## C15 NbCr2 (space group #227)
mBEEF results
volume: 13.3 Å³ per atom
experiment: volume 14.13 Å³/atom (diffraction)

## intermetallic Li6LaSc (space group #123)
WC results
volume: 22.4 Å³ per atom

## Ge3TeSSe4 (space group #156)
r2SCAN+D3(BJ) results
volume: 23.2 Å³ per atom

## Sc4Hf2TlIn (space group P4/mmm)
HSE06 hybrid DFT results
volume: 23.1 Å³ per atom

## BaCaMg4As4 (barium calcium magnesium arsenide) (space group #67)
DFT (PBEsol) results
volume: 23.9 Å³ per atom

## La3CuSnSe7 (space group P63), -1% biaxial strain in the (0001) plane
DFT (PBEsol) results
volume: 25.2 Å³ per atom

## Ba2Ga3Al4Ge (barium gallium aluminum germanide) (space group #115), +1.5% (001) biaxial strain
r2SCAN+SOC results
volume: 23.2 Å³ per atom

## Ca2Ir4ZnGe3 (calcium iridium zinc germanide) (space group #115)
r2SCAN meta-GGA results
volume: 17.8 Å³ per atom

## TiNbSn2S8 (titanium niobium tin sulfide) (space group #10)
r2SCAN+D3(BJ) results
volume: 21.6 Å³ per atom

## Ag5Al4 (space group Immm)
DFT (PBEsol) results
volume: 16.1 Å³ per atom

## Hf4Ni4BiSb3 (space group P21/m)
r2SCAN+rVV10 results
volume: 20.9 Å³ per atom

## BaB2O4 (space group R3c), +2% uniaxial strain along [0001]
PET-OMat-S (machine-learned potential) results
volume: 14.6 Å³ per atom
experiment: unstrained BaB2O4 (R3c): volume 13.88 Å³/atom (223 K, diffraction)

## AgSb2F12 (space group P-1), -0.8% biaxial strain in the (001) plane
rVV10 results
volume: 14.3 Å³ per atom
experiment: unstrained AgSb2F12 (P-1): volume 14.65 Å³/atom (diffraction)

## intermetallic Ti5Cu6Al (space group #71), +0.8% (010) biaxial strain
r2SCAN meta-GGA results
volume: 14.1 Å³ per atom

## Ac2HfN2S2 (space group #139), uniaxial [001] strain of +1.5%
r2SCAN meta-GGA results
volume: 20.4 Å³ per atom

## HfAl2F8 (hafnium aluminum fluoride) (space group #12)
DFT (PBEsol) results
volume: 13.6 Å³ per atom

## Ag3ScGa2Se6 (silver scandium gallium selenide) (space group #82)
PET-MAD-S 1.6 (machine-learned potential) results
volume: 25.8 Å³ per atom

## Fe3Co3PdNi5 (space group Pmm2)
EAM (force field) results
volume: 11.5 Å³ per atom

## LaFeO3 (lanthanum iron oxide) (space group #99)
r2SCAN+rVV10 results
volume: 11.9 Å³ per atom
experiment: LaFeO3 (Pnma): volume 12.10 Å³/atom (50 K, diffraction)

## Ti5C2N3 (space group #71), +3% (001) biaxial strain
r2SCAN meta-GGA results
volume: 10.2 Å³ per atom

## Sc2NiGa (space group P4/mmm)
DFT (PBEsol) results
volume: 16.7 Å³ per atom

## Ca3ScNSb2 (space group Immm)
BEEF-vdW results
volume: 24.8 Å³ per atom

## Y2ZrO3 (space group P-3m1)
r2SCAN meta-GGA results
volume: 13.2 Å³ per atom

## NiAgCu6 (space group Pmm2), +1% biaxial strain in the (010) plane
MACE-MPA-0 (machine-learned potential) results
volume: 12.9 Å³ per atom